| Compound | Symmetry | Theory | Mean atomic volume [Å3/atom] | lab value |
|---|---|---|---|---|
| HfSnS4 | Imma | PBEsol | 23 | - |
| PdSn4 | Ccce | PET-OMAD-S (machine-learned potential) | 23 | volume 23.55 Å³/atom (diffraction) |